Simulation summary

beta-germanium nitride, (0001) facet, 6.2 Å thick film | revPBE+D3(BJ) | electron affinity: 4.67 eV
TiSi [Cmmm], W substituting for Ti, 1 in 16 | PBE | density of states within about 0.4 eV of the Fermi level: 0.630 states/eV per atom
Al4 N3 P1 [Pm], point defect Si_N (site 1 of 3), at a (001) biaxial strain of +1.5% (ordered structure's axes), site fraction 1/12 | PBE | lattice constant a: 5.407 Å | lattice constant b: 3.349 Å | lattice constant c: 5.914 Å | mean distance from the doped site to its 4 nearest neighbours: 2.349 Å | change in volume per atom: 3.181 %
tetragonal silver gallium sulfide, (110) facet, 10.0 Å thick film | PBE+D3(BJ) | electron affinity: 4.23 eV
Al3 In3 N8 Y2 [Cmm2] | LDA | electron effective mass: 0.23 electron masses
Cu (copper), (111)-oriented film, t ≈ 10 Å, outermost Cu atoms replaced with Ag | PBEsol | work function: 4.86 eV
ordered Mg0.5Zn0.5Se [P-4m2] | rev-vdW-DF2 | energy of mixing from ZnSe and MgSe in the F-43m structure: 18.38 meV/atom
Be2 La1 O5 Sc1 [Cc] | HSEsol | calculated band gap: 5.84 eV
InGaAl4As4Sb2 [Cm] | PBEsol | volume: 25.6 Å³ per atom
double perovskite Ba2MgWO6 [Fm-3m] | r²SCAN | volume: 13.4 Å³ per atom; vs experiment: volume 13.32 Å³/atom (diffraction)
Cd1 Se1 Te1 Zn1 [P3m1] | PBE | calculated smallest direct gap: 0.623 eV
LiMgN (lithium magnesium nitride) [Pnma], (001) facet, 10.0 Å thick film | PBE | calculated smallest direct gap: 0.536 eV; vs experiment: bulk LiMgN (alloy, Fm-3m): band gap 3.3 eV
B2 PdCu [Pm-3m] | r²SCAN | formation energy: -0.13 eV per atom; vs experiment: formation enthalpy -25.3 kJ/mol
ordered Mg0.5Zn0.5Br2 [P2/m] | GLLB-SC | hole mass (harmonic mean over directions): 1.217 m_e
Mo1 Si6 W2 [C222], (001) facet, 6.6 Å thick film | vdW-DF | work function: 4.21 eV
HfTiN [Cmmm], Zr substituting for Hf, 1 in 8 | PBEsol | lattice constant a: 6.958 Å | lattice constant b: 7.487 Å | lattice constant c: 3.124 Å | mean distance from the doped site to its 3 nearest neighbours: 2.224 Å | change in volume per atom: 0.335 %
SnO2 (tin dioxide) [P6422] | LDA (remark: doubtful: it includes the strain energy of another functional's geometry) | formation energy: -1.47 eV per atom; vs experiment: SnO2 (cassiterite, P42/mnm): formation enthalpy -2.01 eV/atom (298 K)
As1 Nb1 P1 Ta1 [Pc] | r²SCAN | volume: 16.7 Å³ per atom
scheelite calcium tungstate, (001) facet, 11.5 Å thick film | PBE | calculated smallest direct gap: 3.972 eV
Cu3 S4 [Fd-3m] | SevenNet-0 (machine-learned potential) | volume: 16.6 Å³ per atom
trigonal Te [P3121], neutral Te vacancy, 27-atom cell | PBE | mean outward shift of the defect site's first shell of neighbours: -0.063 Å | largest shift of a host atom: 0.194 Å
Co1 Ni1 Si4 [R-3m] | PBEsol | lattice constant a: 3.771 Å | lattice constant c: 18.49 Å
Ba3 O12 Sn2 Sr1 Zr2 [I4mm] | rigid-ion Morse (force field) | shear modulus (Hill average): 98.04 GPa | Young's modulus (Hill average): 246.0 GPa | highest zone-centre vibration of the computed cell: 939.2 cm⁻¹
Ta5Si3 [Fmmm], neutral Si vacancy (10-fold site), 32-atom cell | PBE | mean outward shift of the defect site's first shell of neighbours: -0.016 Å | largest shift of a host atom: 0.064 Å
Ca3 H2 I4 [I4/mmm], (100) facet, 13.4 Å thick film | PBEsol | ionization energy: 6.00 eV
fluorite-type cobalt disilicide, (110) facet, 7.5 Å thick film | PBE (remark: doubtful: it includes the strain energy of another functional's geometry) | surface energy: 1.78 J/m²
NiAs-type chromium monotelluride [P63/mmc], point defect I_Te, doped with 16.7% iodine | WC | density of states within about 0.4 eV of the Fermi level: 0.669 states/eV per atom | spin polarisation near the Fermi level: 35.99 % | net spin moment of the cell: 22.12 μB | largest spin moment on one atom: 3.208 μB
GaSe (gallium selenide), two-dimensional structure | PBEsol | ionization energy: 5.88 eV
Co (cobalt) [Fd-3m], (111) facet, 9.4 Å thick film | MEAM (force field) | surface energy: 1.86 J/m²; vs experiment: Co (phase not stated): mean surface energy 1.95 J/m² (at melting point)
In3GaAl2N6 [Cm], neutral In vacancy (site 1 of 3), 36-atom cell, from the pure elements | MACE-MPA-0 (machine-learned potential) | formation energy: 5.17 eV
2H graphite (carbon), two-dimensional structure, 1 ML | LDA | cleavage energy: 0.17 J/m²
TiNbCo4 [F-43m], Ni substituting for Co, 1 in 16 | PBE | lattice constant a: 6.693 Å | mean distance from the doped site to its 6 nearest neighbours: 2.375 Å | change in volume per atom: 0.130 %